Calculated properties

Na2SrOsO6 (#225); r2SCAN+D3(BJ); formation energy -1.68 eV/atom
Ca2AlGaO5 (Cm); HSE06; density 4.017 g/cm³; mean distance to the nearest neighbour 1.926 Å; lattice constant a 7.573 Å; lattice constant b 7.768 Å; lattice constant c 8.144 Å; β of the conventional cell 117.6 °
AlGa3PAsSb2 (#6); r2SCAN; hole mass (harmonic mean over directions) 0.126 m_e; highest zone-centre vibration of the computed cell 381.9 cm⁻¹; energy of mixing from Ga4PAsSb2 and Al4PAsSb2 in the Amm2 structure 2.492 meV/atom
Zr2NbIr2 (#71); vdW-DF2; formation energy -0.66 eV/atom
In3GaP4 (P-4m2); LDA; calculated smallest direct gap 0.647 eV; vs measured: In0.75Ga0.25P (P63mc): band gap = 1.6 eV (nanostructure, 10 K, photoluminescence assigned to band-to-band emission)
Ge3S4Te2 (#164); LDA; formation energy -0.20 eV/atom
Ba2HfS4 (#139), -1.5% (001) biaxial strain; PBEsol; calculated smallest direct gap 0.722 eV
Ga3Al3P4Sb2 (Pmm2); r2SCAN (remark: doubtful); mean electron effective mass 0.33 m_e
CdHgZn2S4 (#8), under uniaxial strain of +0.75% in the [010] direction; HLE16; calculated band gap 2.26 eV
ScAsO4 (#65); LAK; mean electron effective mass 0.37 m_e
HfZrSi (#129); HSE06; calculated band gap 0.00 eV
SrMg3SnN4 (#8); r2SCAN; volume 14.1 Å³/atom
Bi2TeSe2 (#12); r2SCAN+D3(BJ); calculated band gap 0.59 eV; vs measured: Bi2TeSe2 (alloy, R-3m): band gap = 0.25 eV (ARPES at 10-80 K)
Nb5VN3 (Cm); PBEsol+DMFT; largest lasting moment of a d shell in the paramagnet 0.281 μB; largest instantaneous moment of a d shell 1.860 μB; mass enhancement of the quasiparticles 1.196
Cu2GeS2Se (#44), lattice fixed to that of Cu2SiS2Se; HSE06; calculated smallest direct gap 0.896 eV
Li2AlF5 (#123); PBEsol; mean electron effective mass 0.70 m_e